Calculated properties

Q: What does PET-OMat-S (machine-learned potential) give for YInAlN3 (space group Imm2)?
A: The volume per atom is 12.2 A^3/atom.

Q: What does MACE-MPA-0 (machine-learned potential) give for V2CrO6 (space group I-42m)?
A: The volume per atom is 10.7 A^3/atom.

Q: What does DFT (LDA) give for ordered SnZr0.5Ti0.5O3 (space group P4mm)?
A: The volume per atom is 12.9 A^3/atom.

Task: estimate the DFT (LDA) result for gamma-TiAl (space group P4/mmm).
Answer: volume per atom 15.2 A^3/atom

Task: estimate the DFT-PBE result for ordered Zr0.5Ti0.5TaSi2 (space group Pmm2) (-0.75% uniaxial deformation along [010]).
Answer: volume per atom 16.2 A^3/atom

Task: estimate the MACE-MPA-0 (machine-learned potential) result for CuPt-type In0.5Ga0.5P.
Answer: volume per atom 23.9 A^3/atom

Q: What does rev-vdW-DF2 give for alpha-quartz SiO2 (space group P3121) (+1% biaxial strain parallel to (0001))?
A: The volume per atom is 12.6 A^3/atom.
As measured, unstrained SiO2 (P3221) has a volume of 12.55 Å³/atom (diffraction).

Q: What does DFT-r2SCAN give for ordered In0.5Al0.5N (space group P3m1)?
A: The volume per atom is 12.9 A^3/atom.

Q: What does PBEsol+D3(BJ) give for wurtzite ZnS (-2.4% uniaxial deformation along [11-20])?
A: The volume per atom is 18.9 A^3/atom.
When unstrained ZnS (P63mc) is measured, the volume is 19.81 Å³/atom (diffraction).

Task: estimate the DFT-PBE result for ordered In0.8Ga0.2Bi (space group R3m) (+0.75% biaxial strain parallel to (0001)).
Answer: volume per atom 39.3 A^3/atom

Task: estimate the DFT-r2SCAN result for In4Al2N4AsP (space group Cm) (+1% uniaxial deformation along [010]).
Answer: volume per atom 17.3 A^3/atom

Task: estimate the DFT-r2SCAN result for ordered Ba0.5Sr0.5TiO3 (space group P4/mmm).
Answer: volume per atom 12.3 A^3/atom

Q: What does DFT-r2SCAN give for FePt2 (space group I4/mmm)?
A: The volume per atom is 14.4 A^3/atom.

Q: What does DFT-PBEsol give for W2Mo3 (space group C2/m) (-0.75% uniaxial strain along [100])?
A: The volume per atom is 15.4 A^3/atom.

Q: What does PW91 give for AgTaO3 (space group R-3c)?
A: The volume per atom is 12.4 A^3/atom.
When AgTaO3 (R3c) is measured, the volume is 12.10 Å³/atom (diffraction).

Q: What does SevenNet-l3i5 (machine-learned potential) give for Pb3Si3N8 (space group R3)?
A: The volume per atom is 13.2 A^3/atom.

Q: What does PET-MAD-S 1.6 (machine-learned potential) give for YSc2AlN4 (space group C2/m)?
A: The volume per atom is 11.5 A^3/atom.

Task: estimate the MACE-MPA-0 (machine-learned potential) result for ordered Sn0.75Si0.25O2 (space group P3m1).
Answer: volume per atom 26.1 A^3/atom

Q: What does DFT-PBEsol give for SrSnCO (space group P3m1)?
A: The volume per atom is 18.6 A^3/atom.

Q: What does r2SCAN+D3(BJ) give for InTe (space group Fm-3m)?
A: The volume per atom is 29.6 A^3/atom.
As measured, it has a volume of 29.22 Å³/atom (diffraction).

Task: estimate the PBE+D3(BJ) result for MoVS3Te (space group P3m1) (-1.2% biaxial strain parallel to (0001)).
Answer: volume per atom 17.9 A^3/atom

Q: What does DFT (LDA) give for BiSbSe3 (space group R3m) (-1% uniaxial deformation along [11-20])?
A: The volume per atom is 26.3 A^3/atom.

Q: What does DFT (LDA) give for B2NP (space group P-6m2)?
A: The volume per atom is 13.0 A^3/atom.

Q: What does SevenNet-0 (machine-learned potential) give for Y-123 (YBa2Cu3O7)?
A: The volume per atom is 13.7 A^3/atom.
In the lab, YBa2Cu3O7 (Pmmm) shows a volume of 13.33 Å³/atom (diffraction).